Computed values

Formula & Space group & Case & Functional & Calculated band gap [eV] & measured \\
\hline
TaIn & P213, No. 198 & - & HSE06 & 0.00 & - \\
hexagonal beta-CuCNS & - & ε_biax = -0.5% in the (10-10) plane & SCAN0 & 4.13 & unstrained CuCNS (P63mc): band gap 3.6 eV \\